Calculations on sellaite (MgF₂) ((001) plane strained biaxially by -3.6%) with DFT (LDA) yield a softest optical mode frequency at q = 0 (negative if unstable) of -29.83 cm^-1, an orientationally averaged electronic relative permittivity εr,∞ of 2.071, an isotropically averaged refractive index n(λ → ∞) of 1.439 and an optical anisotropy Δn (ne − no) of 0.021. When unstrained MgF2 (P42/mnm) is measured, the refractive index is 1.38 (approximate) and the size of the birefringence is 0.012 (single crystal, green light, optically positive). When unstrained MgF2 (rutile, P42/mnm) is measured, the electronic permittivity is 1.91.
With EAM (force field), we obtain for TaWCo₃Cu [#160] a softest optical mode frequency at q = 0 (negative if unstable) of 64.56 cm^-1.
Calculations on Al₂SeS [#187] (ε_biax = -2.25% in the (0001) plane, all other strains zero) with PBE+D3(BJ) yield a softest optical mode frequency at q = 0 (negative if unstable) of 25.91 cm^-1, an orientationally averaged electronic relative permittivity εr,∞ of 6.682, an isotropically averaged refractive index n(λ → ∞) of 2.585 and an optical anisotropy Δn (ne − no) of -0.331.
With SevenNet-0+D3(BJ) (machine-learned potential), we obtain for InGaSe₂ [#160] a softest optical mode frequency at q = 0 (negative if unstable) of 35.06 cm^-1.
With SevenNet-0 (machine-learned potential), we obtain for RuWMo₂ [#225] a softest optical mode frequency at q = 0 (negative if unstable) of 75.20 cm^-1.
With DFT-PBEsol, we obtain for CSiO₄ [#216] a softest optical mode frequency at q = 0 (negative if unstable) of -210.3 cm^-1, an orientationally averaged electronic relative permittivity εr,∞ of 2.327, an isotropically averaged refractive index n(λ → ∞) of 1.526 and an optical anisotropy Δn (ne − no) of 0.000.
Calculations on TaMoW₂ [#216] with DFT-PBEsol yield a softest optical mode frequency at q = 0 (negative if unstable) of 172.2 cm^-1.
With DFT-r2SCAN, we obtain for V₂MoRu [#225] (at a pressure of 3 GPa) a softest optical mode frequency at q = 0 (negative if unstable) of 206.4 cm^-1.
Calculations on NiAs2 [C2/c] with DFT (LDA) yield a softest optical mode frequency at q = 0 (negative if unstable) of 31.26 cm^-1.
Calculations on Ge₃Si [#12] ((100) plane strained biaxially by +1.6%) with DFT-PBEsol yield a softest optical mode frequency at q = 0 (negative if unstable) of 82.41 cm^-1.
Calculations on NaLiS₂ [#194] with DFT-PBEsol yield a softest optical mode frequency at q = 0 (negative if unstable) of -46.46 cm^-1.
Calculations on Zr₂Si₂SO₇ [#8] with SevenNet-l3i5 (machine-learned potential) yield a softest optical mode frequency at q = 0 (negative if unstable) of 85.44 cm^-1.
Calculations on Ge₃N₄ [#220] with DFT-PBE yield a softest optical mode frequency at q = 0 (negative if unstable) of 144.6 cm^-1, an orientationally averaged electronic relative permittivity εr,∞ of 5.881, an isotropically averaged refractive index n(λ → ∞) of 2.425 and an optical anisotropy Δn (ne − no) of 0.000. Experiment gives Ge3N4 (Fd-3m) a refractive index of 2.4 (Brillouin scattering combined with laser ultrasonics).
With DFT-PBE, we obtain for GeHf₅N₈ [#6] a softest optical mode frequency at q = 0 (negative if unstable) of 74.62 cm^-1, an orientationally averaged electronic relative permittivity εr,∞ of 6.579 and an isotropically averaged refractive index n(λ → ∞) of 2.565.
Calculations on AgPS₂ [#148] with PET-MAD-S 1.6 (machine-learned potential) yield a softest optical mode frequency at q = 0 (negative if unstable) of 38.16 cm^-1.
Calculations on NiAs-type TiAs [P63/mmc] (+0.8% biaxial strain in the (0001) plane) with PET-MAD-S 1.6 (machine-learned potential) yield a softest optical mode frequency at q = 0 (negative if unstable) of 185.6 cm^-1.
With PET-OMat-S (machine-learned potential), we obtain for CdFeO2 [P4/mmm] a softest optical mode frequency at q = 0 (negative if unstable) of 111.0 cm^-1.
Calculations on W₅Mo₃ [#155] with PET-OMat-S (machine-learned potential) yield a softest optical mode frequency at q = 0 (negative if unstable) of 106.0 cm^-1.
Calculations on cubic perovskite KTaO₃ ((001) plane strained biaxially by -3%) with DFT-PBEsol yield a softest optical mode frequency at q = 0 (negative if unstable) of -185.5 cm^-1.
With DFT-PBEsol, we obtain for K₂TaNbO₆ [#123] (+4.5% [100] uniaxial strain) a softest optical mode frequency at q = 0 (negative if unstable) of -344.0 cm^-1.
With MACE-MPA-0 (machine-learned potential), we obtain for Pb₂SnTiO₆ [#25] a softest optical mode frequency at q = 0 (negative if unstable) of -40.91 cm^-1.
With DFT (LDA), we obtain for TaVC2 [P63mc] a softest optical mode frequency at q = 0 (negative if unstable) of 96.49 cm^-1.
Calculations on In₃GaSbAs₃ [#25] with DFT-PBEsol yield a softest optical mode frequency at q = 0 (negative if unstable) of 39.63 cm^-1.
With SevenNet-l3i5+D3(BJ) (machine-learned potential), we obtain for NaLiTa₂S₆ [#155] a softest optical mode frequency at q = 0 (negative if unstable) of -111.0 cm^-1.